Simulation summary

Q: What does r2SCAN give for Na3AgBi2O6 (space group C2, No. 5)?
A: The enthalpy of formation is -1.28 eV/atom.

Task: estimate the PBEsol result for lithium metagermanate (Li2GeO3) (space group Cmc21, No. 36).
Answer: average volume per atom 10.6 Å³/atom
When it is measured, the volume is 10.66 Å³/atom (diffraction).

Q: What does HSE06 give for sinhalite (MgAlBO4)?
A: The net magnetization is 0.00 Bohr magnetons per atom.

Q: What does r²SCAN+rVV10 give for LiScBr4 (space group P2/m, No. 10)?
A: The ρ_calc is 3.89 g cm⁻³ and the cohesive energy is 3.80 eV/atom.

Q: What does r²SCAN+rVV10 give for Li2ZnGeS4 (space group Pc, No. 7)?
A: The ρ_calc is 2.94 g cm⁻³, the energy relative to competing phases is -24 meV per atom and the cohesive energy is 3.70 eV/atom.
As measured, Li2ZnGeS4 (α, orthorhombic) has a density of 2.922 g/cm³ (X-ray density).

Task: estimate the r²SCAN+U result for Li4Fe3O8 (space group P1, No. 1).
Answer: enthalpy of formation -1.71 eV/atom

Q: What does r2SCAN give for calcium carbonate (CaCO3) (space group P3221, No. 154)?
A: The average volume per atom is 11.8 Å³/atom.
Experimentally, CaCO3 (R-3c) has a volume of 12.24 Å³/atom (diffraction).

Task: estimate the r2SCAN result for barium digermanide (BaGe2) (space group P6/mmm, No. 191).
Answer: net magnetization 0.00 Bohr magnetons per atom

Task: estimate the r2SCAN result for YFe2Ge2 (space group I4/mmm, No. 139).
Answer: enthalpy of formation -0.47 eV/atom

Task: estimate the r2SCAN result for V3Cr2B12 (space group P6/mmm).
Answer: ρ_calc 4.79 g cm⁻³, energy relative to competing phases 22 meV per atom, cohesive energy 6.13 eV/atom and DOS at the Fermi level 0.25 per eV per atom

Task: estimate the r²SCAN+U result for CrOF (space group Pca21, No. 29).
Answer: enthalpy of formation -2.61 eV/atom

Q: What does r²SCANh give for CsNaCdTe2 (space group Cccm)?
A: The average volume per atom is 38.0 Å³/atom.

Task: estimate the r²SCAN+rVV10 result for NiCoO3 (space group R-3, No. 148).
Answer: maximum atomic magnetic moment μ_max 1.15 μ_B, saturation magnetic polarisation Js 0.27 T and magnitude of the spin polarisation of the Fermi-level density of states 100 %

Task: estimate the r²SCAN+rVV10 result for PbPdTe (space group P213, No. 198).
Answer: enthalpy of formation -0.39 eV/atom

Task: estimate the r2SCAN result for Lu2NiSi3 (space group C2221).
Answer: shear modulus G 75 GPa and modulus of elasticity 187 GPa

Task: estimate the PBE result for CsCuS (space group Cmcm, No. 63).
Answer: computed Eg (direct) 1.63 eV

Task: estimate the r²SCAN+U result for Ra2FeRuO6 (space group P63mc).
Answer: enthalpy of formation -2.19 eV/atom

Q: What does r2SCAN give for LiMn2CuP2 (space group P4222, No. 93)?
A: The maximum atomic magnetic moment μ_max is 3.79 μ_B, the saturation magnetic polarisation Js is 0.00 T and the energy advantage of parallel spin alignment over the best alternative arrangement is -438 meV per magnetic atom.

Task: estimate the r2SCAN result for MgTiNi2H6 (space group Amm2, No. 38).
Answer: ρ_calc 4.51 g cm⁻³, energy relative to competing phases 33 meV per atom, cohesive energy 3.22 eV/atom and DOS at the Fermi level 0.22 per eV per atom

Q: What does r2SCAN give for BaRu2Ge2 (space group P6222, No. 180)?
A: The net magnetization is 0.00 Bohr magnetons per atom.

Q: What does r2SCAN give for Cu3Mg4ZrO12 (space group Im-3)?
A: The computed Eg (direct) is 0.15 eV.

Q: What does r²SCAN+rVV10 give for CsK5Te3 (space group P3m1)?
A: The net magnetization is 0.00 Bohr magnetons per atom.

Task: estimate the r²SCAN+rVV10 result for CaBiO2I (space group I4mm, No. 107).
Answer: enthalpy of formation -2.03 eV/atom

Task: estimate the PBE result for ZnHf(BO3)2 (space group P-31c, No. 163).
Answer: enthalpy of formation -2.48 eV/atom

Q: What does r²SCAN+rVV10 give for Th3U2Pd2Pt13 (space group C2/m, No. 12)?
A: The enthalpy of formation is -1.00 eV/atom.

Task: estimate the r2SCAN result for sodium amide (NaNH2) (space group I-4, No. 82).
Answer: shear modulus G 4 GPa and modulus of elasticity 11 GPa

Task: estimate the r²SCAN+rVV10 result for NbMo3Be3 (space group P-6m2, No. 187).
Answer: average volume per atom 13.0 Å³/atom

Q: What does PBE give for TiMn2 Laves phase?
A: The net magnetization is 0.00 Bohr magnetons per atom.

Task: estimate the r2SCAN result for CaZn2F6 (space group P63/mcm, No. 193).
Answer: enthalpy of formation -3.11 eV/atom

Q: What does r2SCAN give for rubidium calcium fluoride (RbCaF3) (space group Pm-3m, No. 221)?
A: The shear modulus G is 29.7 GPa and the modulus of elasticity is 76 GPa.
Measurements on it find a shear modulus of 27.28 GPa (cubic perovskite, 298 K, Hill average of measured single-crystal elastic constants, ultrasonic pulse).

Q: What does r²SCAN+U give for NaV4O10 (space group Pna21, No. 33)?
A: The ρ_calc is 4.02 g cm⁻³ and the energy relative to competing phases is 29 meV per atom.

Q: What does PBE give for ScCrAl (space group Imma, No. 74)?
A: The ρ_calc is 3.96 g cm⁻³, the energy relative to competing phases is 86 meV per atom, the cohesive energy is 4.11 eV/atom and the DOS at the Fermi level is 0.94 per eV per atom.